Computed values

When SrPd (space group Cmcm, no. 63) is calculated with PET-OMAD-S (machine-learned potential) (remark: without LO-TO splitting), the highest zone-center phonon is 150 cm-1.
We ran EAM (force field) on hcp Re (space group P63/mmc, no. 194) (+2.4% biaxial strain parallel to (0001), zero out-of-plane strain) (remark: without LO-TO splitting) and found that its highest zone-center phonon is 240 cm-1.
We ran DFT-PBEsol on ScAlN2 (space group P-4m2, no. 115) (remark: without LO-TO splitting) and found that its highest zone-center phonon is 653 cm-1.
When HfMoN2 (space group P-6m2, no. 187) is calculated with DFT-r2SCAN (remark: without LO-TO splitting), the highest zone-center phonon is 477 cm-1.
We ran PET-OMAD-S (machine-learned potential) on B2 CoAl (space group Pm-3m, no. 221) (at 9 GPa) (remark: without LO-TO splitting) and found that its highest zone-center phonon is 365 cm-1.
When RuPdSi2 (space group P4/mmm, no. 123) is calculated with PET-OMat-S (machine-learned potential) (remark: without LO-TO splitting), the highest zone-center phonon is 376 cm-1.
When YAs (space group Fm-3m, no. 225) (keeping the ScAs lattice) is calculated with DFT-PBE (remark: without LO-TO splitting), the highest zone-center phonon is 247 cm-1.
We ran DFT-PBE on 2H-SiC (space group P63mc, no. 186) (at 6 GPa) (remark: without LO-TO splitting) and found that its highest zone-center phonon is 842 cm-1. Experiment gives SiC (3C (zinc blende), F-43m) at ambient pressure a highest zone-centre phonon of 797.5 cm⁻¹ (292 K, FTIR reflectance).
When rock-salt KI (at 3 GPa) is calculated with DFT-PBE (remark: without LO-TO splitting), the highest zone-center phonon is 133 cm-1. Experiment gives KI (Fm-3m) a highest zone-centre phonon of 101 cm⁻¹ (film, far-infrared transmission).
We ran DFT-r2SCAN on hcp Cd (sheared by +1.5% between the [0001] and [11-20] axes) (remark: without LO-TO splitting) and found that its highest zone-center phonon is 91 cm-1.
We ran DFT-PBEsol on Ti2MoRu (space group P4/mmm, no. 123) (remark: without LO-TO splitting) and found that its highest zone-center phonon is 330 cm-1.
We ran LAK on NbMo (space group Pm-3m) (remark: without LO-TO splitting) and found that its highest zone-center phonon is 239 cm-1.
When ZrP (space group Fm-3m, no. 225) is calculated with DFT (LDA) (remark: without LO-TO splitting), the highest zone-center phonon is 340 cm-1.
We ran PET-OMAD-S (machine-learned potential) on SrSi (space group Cmcm) (remark: without LO-TO splitting) and found that its highest zone-center phonon is 355 cm-1.
When HfTiCN (space group P3m1, no. 156) is calculated with DFT-PBEsol (remark: without LO-TO splitting), the highest zone-center phonon is 662 cm-1.
When iodargyrite (AgI) (at 4 GPa) is calculated with DFT-r2SCAN (remark: without LO-TO splitting), the highest zone-center phonon is 146 cm-1. When AgI (P63mc) is measured, the highest zone-centre phonon is 112 cm⁻¹ (nanostructure, Raman scattering).
When gamma-MoC (space group P-6m2, no. 187) is calculated with PET-OMAD-S (machine-learned potential) (remark: without LO-TO splitting), the highest zone-center phonon is 590 cm-1.
We ran DFT-PBEsol on WMoC (space group R3m, no. 160) (remark: without LO-TO splitting) and found that its highest zone-center phonon is 675 cm-1.
We ran DFT-PBEsol on rock-salt AgBr (space group Fm-3m, no. 225) (at 6 GPa) (remark: without LO-TO splitting) and found that its highest zone-center phonon is 120 cm-1. When AgBr (Fm-3m) at ambient pressure is measured, the highest zone-centre phonon is 79 cm⁻¹ (290 K, far-infrared reflection).
We ran PET-MAD-S 1.6+D3(BJ) (machine-learned potential) on ZnGeN2 (space group R-3m, no. 166) (ε_biax = -3.6% in the (0001) plane) (remark: without LO-TO splitting) and found that its highest zone-center phonon is 731 cm-1. When unstrained ZnGeN2 (Pna21) is measured, the highest zone-centre phonon is 785.9 cm⁻¹ (single crystal, polarized micro-Raman).
We ran DFT-PBEsol on Ruddlesden-Popper Sr2TiO4 (space group I4/mmm) (-1% biaxial strain in the (001) plane) (remark: without LO-TO splitting) and found that its highest zone-center phonon is 580 cm-1. As measured, unstrained Sr2TiO4 (I4/mmm) has a highest zone-centre phonon of 578 cm⁻¹ (powder, Raman).
When SrCd2P2 (space group P-3m1, no. 164) is calculated with DFT-PBEsol (remark: without LO-TO splitting), the highest zone-center phonon is 256 cm-1.
We ran DFT-PBEsol on TiSnC2 (space group P-4m2) (remark: without LO-TO splitting) and found that its highest zone-center phonon is 652 cm-1.
When β-BeO is calculated with DFT-PBEsol (remark: without LO-TO splitting), the highest zone-center phonon is 967 cm-1. In the lab, BeO (bromellite, P63mc) shows a highest zone-centre phonon of 1097 cm⁻¹ (Raman).